## BaWO4-II, temperature: 300
Boltzmann equation in r²SCAN results
average lattice thermal conductivity at 300 K from the Boltzmann transport equation with r2SCAN: 1.12 W/m·K
worst-direction phonon thermal conductivity kph at 300 K (Boltzmann transport, r2SCAN): 0.70 W/m·K
κL,max/κL,min at 300 K (r2SCAN, BTE): 2.05
mean phonon Γ/ω (r2SCAN, 300 K): 2.8 %
off-diagonal share of κ_lat at 300 K with the r2SCAN meta-GGA: 33 %
experiment: BaWO4 (I41/a): thermal conductivity = 3 W/(m K) (single crystal, 298 K)

## trigonal SnO [P31c]
r²SCAN+rVV10 results
volume: 19 A^3/atom
experiment: SnO (P4/nmm): volume = 17.46 Å³/atom (diffraction)

## SrCaB12O8N8 [Pc]
HSE06 results
magnetization M: 0.0 μB/atom

## trigonal AgScSe2 [P-3m1]
r²SCAN's bands fitted to HSE06's (with spin-orbit coupling) results
E_CBM − E_VBM of the bands used (HSE06+SOC): 1.38 eV

## rhombohedral Li3Pt4Ge [R-3m], spin-orbit: if heavy
the Boltzmann equation for a metal (r²SCAN, scaled by Ziman's formula, with PBEsol's spin-orbit correction) results
ρph(77 K) from Ziman's formula (r2SCAN, with any SOC correction): 0.93 μΩ cm

## LiLa3Y3Al3Se14 [P1]
r²SCAN+rVV10 results
volume: 24 A^3/atom

## trigonal CaHfZrN3 [P3m1]
PBEsol results
formation energy: -1.8 eV atom⁻¹

## cubic ordered Cd0.875Zn0.125Te [F-43m]
ensemble Monte Carlo (on r²SCAN's valleys corrected by HSE06) results
mean electron velocity over the first 50 nm of travel (E = 100 kV/cm): 4.12 10⁷ cm/s
electron drift velocity vd at E = 100 kV/cm: 0.49 10⁷ cm/s

## tetragonal MgGaAlGeAs4(1 0 0) slab [I-4]
r²SCAN results
surface energy: 1.0 J/m2

## monoclinic Pd3CuZn5(1 3 -2) slab [C2/m]
r²SCAN results
E_vac − EF: 4.7 eV

## SrAuAl3 [I4mm], spin-orbit: if heavy
the Boltzmann equation for a metal (on r²SCAN's electron-phonon coupling, with PBEsol's spin-orbit correction) results
phonon-limited electrical resistivity at 300 K (r2SCAN, including any spin-orbit correction): 13.78 μΩ cm
electrical resistivity due to phonon scattering at 300 K in the direction of highest conductivity (r²SCAN plus any spin-orbit coupling correction): 13.25 μΩ cm
r2SCAN electrical resistivity anisotropy ratio (max/min, including any SOC correction): 1.13
electron mean free path λ at 300 K (r2SCAN, with any SOC correction): 10.8 nm
electron Drude lifetime τD at T = 300 K from r2SCAN, with spin–orbit correction if any: 12.7 fs
r2SCAN resistivity of a square wire of width 8 nm at 300 K, including any spin-orbit correction: 29.4 μΩ cm

## monoclinic KCuMgSiS4 [Pc]
r²SCAN, of the electrons alone, at long wavelengths results
birefringence δ: 0.045
refractive index: 2.169

## rhombohedral Ba9Sn5Br16 [R-3m]
r²SCAN results
volume: 37 A^3/atom

## tetragonal ZrTi2Nb4In [P4mm]
r²SCAN+rVV10 results
magnetization M: 0.0 μB/atom

## rhombohedral (NH4)2PbBiTe2F3 [R3m]
r²SCAN results
volume: 16 A^3/atom

## NbBi [P4/nmm]
r²SCAN results
D_calc: 9.98 g/cc
E_coh per atom: 4.40 eV atom⁻¹
DOS at the Fermi level: 0.53 per eV per atom

## orthorhombic Lu3SiSe2(1 3 0) slab [Immm]
r²SCAN results
surface energy: 0.8 J/m2

## monoclinic AuSe [C2/m]
r²SCAN+D4 results
magnetization M: 0.0 μB/atom

## hexagonal Ho3Sc2Al4 [P63/mcm]
r²SCAN results
remark: 4f moments left out
largest atom-resolved magnetic moment: 0.16 μB
magnetisation μ0M: 0.05 T
magnitude of the spin polarisation P at the Fermi energy: 19 %
energy of the lowest non-ferromagnetic order relative to the ferromagnetic state: 5 meV per magnetic atom

## monoclinic InSb2Se4I [C2/m]
r²SCAN results
formation energy: -0.4 eV atom⁻¹

## KNb3O5F6 [P6322]
r²SCANh results
formation energy: -3.2 eV atom⁻¹

## monoclinic Cs6TlGaSb4 [Cm]
Boltzmann equation in r²SCAN results
r2SCAN Boltzmann-equation mean phonon linewidth relative to frequency at 300 K: 8.20 %

## Cs3AuSi4 [Pmmn]
r²SCAN results
D_calc: 4.14 g/cc
energy above the convex hull of competing phases: -33 meV atom⁻¹
E_coh per atom: 3.25 eV atom⁻¹

## Al6TeO12 [P-1], (101) surface
r²SCAN results
remark: may be polar
surface energy: 1.7 J/m2

## orthorhombic Cu4ZnAl [Amm2]
r²SCAN results
calculated band-gap energy: 0.0 eV

## monoclinic BaS8 [C2]
r²SCAN results
volume: 29 A^3/atom

## rhombohedral Si2B3O6N [R32]
r²SCAN results
rigidity modulus: 50 GPa
E-modulus: 125 GPa

## rhombohedral Ta2O3F3 [R-3m], wavelength: 633, thickness: 10
r²SCAN results
minimum plasma energy over polarizations: 2.97 eV
second-largest principal plasma energy ħω_p as a fraction of the largest: 1
width of the transparency window above the lowest plasmon: 2.61 eV
optical reflectivity at a wavelength of 633 nm: 46 %
plasmonic quality factor −ε1/ε2 at 633 nm: 0.19
L* value: 38

## hexagonal Ti3TaS4 [P-6m2]
r²SCAN results
volume: 15 A^3/atom

## orthorhombic YCdZn2P3 [Cmc21]
PBEsol results
magnetization M: 0.0 μB/atom

## hexagonal Mn3SnGe2(30-31) slab [P6/mmm]
r²SCAN results
surface energy: 1.2 J/m2

## orthorhombic ordered InAs0.75P0.25 [Pmm2]
r²SCAN+rVV10 results
ε(0): 15